Formula; Symmetry; Case; Functional; Remark; Result; measured
wurtzite SiGe; P63mc; -; GFN1-xTB (tight binding); -; direction-averaged hole mass m_h (harmonic mean) 0.268 m₀; -
Co3Ag; Pmmm; -; PW91; doubtful: it includes the strain energy of another functional's geometry; enthalpy of formation 0.3 eV atom⁻¹; -
orthorhombic scandium platinum silicide Sc2Pt3Si2; #55; (010) in-plane biaxial strain of +2.25%; DFT (PBE); -; V/N 17 Å³/atom; unstrained Sc2Pt3Si2 (Pbam): volume 15.87 Å³/atom (298 K, diffraction)
rhombohedral AlBAsSb; #160; -; DFT (PBE); -; V/N 22 Å³/atom; -
L10 FeNi; #123; (001) in-plane biaxial strain of -1.5%; DFT (r2SCAN); -; net magnetic moment μ 1.7 μB per atom; unstrained Fe0.5Ni0.5 (alloy, Fm-3m): saturation moment per atom 1.56 μB (single crystal, 300 K, disordered, volume magnetization)
orthorhombic CaZrMn2Co2 intermetallic; #44; -; DFT (r2SCAN); doubtful: it relaxed to a cell whose proportions differ from the given one's by over 8%; "mean density of states in a window of roughly ±0.2 eV centred on E_F 0.545 states/eV per atom; spin polarisation of the electronic states near the Fermi level -48.04 %; maximum atom-resolved spin moment 3.433 μB"; -
monoclinic tantalum niobium vanadium nitride TaNbV2N4; #6; ε_[100] = +1.5%, uniaxial; DFT (PBE); -; "a-axis length 7.549 Å; lattice parameter b 2.863 Å; length of lattice vector c 7.412 Å; mass density 9.006 g/cm^3; average nearest-neighbour interatomic distance 2.119 Å; minimum first-shell coordination distance d_min of V 2.059 Å"; -
monoclinic hafnium zirconium titanium silicide HfZr4Ti3Si8; #6; -; DFT (LDA); doubtful: it includes the strain energy of another functional's geometry; enthalpy of formation -0.9 eV atom⁻¹; -
ε-FeSi; P213; -; DFT (PBEsol); -; V/N 11 Å³/atom; -
AuCu3Sn4; C2/m; -2.25% biaxial strain in the (001) plane, other dimensions held; DFT (PBE); -; "mean density of states in a window of roughly ±0.2 eV centred on E_F 0.298 states/eV per atom; strain energy 12.07 meV/atom; avg. in-plane stress (+ = tension) -4.391 GPa"; -
orthorhombic scandium lead tantalum oxide ScPb2TaO6; #25; -; DFT (PBEsol); doubtful; direction-averaged hole mass m_h (harmonic mean) 0.527 m₀; -
monoclinic tungsten molybdenum oxide WMo3O12; #6; ε_[100] = +2.4%, uniaxial; r2SCAN+rVV10; -; direction-averaged hole mass m_h (harmonic mean) 1.801 m₀; -
cubic molybdenum indium selenide Mo4InSe8; #216; -; DFT (r2SCAN); doubtful; "mean density of states in a window of roughly ±0.4 eV centred on E_F 0.354 states/eV per atom; spin polarisation of the electronic states near the Fermi level -46.21 %"; -
rhombohedral europium silver oxide EuAgO2; #166; -; DFT (PBE); -; enthalpy of formation -1.9 eV atom⁻¹; -
tetragonal barium lead niobium oxide BaPbNb2O6; #123; P4/mmm ordering, 33% unlike pairs; LAK; -; mean density of states in a window of roughly ±0.4 eV centred on E_F 0.295 states/eV per atom; -
CsMn2Ta3O10; P4/mmm; -; PBE+U; -; enthalpy of formation -2.8 eV atom⁻¹; -